DFT results

- Ca3GeSe2S2 (P3_1): r2SCAN+rVV10 incompressibility 50 GPa
- Zr6IrTe2 (P-62m): r²SCAN incompressibility 125 GPa
- Mn2FeCo5Sn2 (I4/mmm): r²SCAN incompressibility 116 GPa
- PdO (Fm-3m): r²SCAN incompressibility 187 GPa
- SrPoO3 (P2_12_12_1): r²SCAN incompressibility 54 GPa
- stannite-type Cu2HgGeTe4: r2SCAN+rVV10 incompressibility 55 GPa
- bastnäsite La(CO3)F: r²SCAN incompressibility 107 GPa [lab value: bulk modulus = 105 GPa (hexagonal bastnäsite, single crystal, 300 K, single-crystal XRD in diamond anvil cell)]
- K4Bi3SbO12 (R-3): r²SCAN incompressibility 65 GPa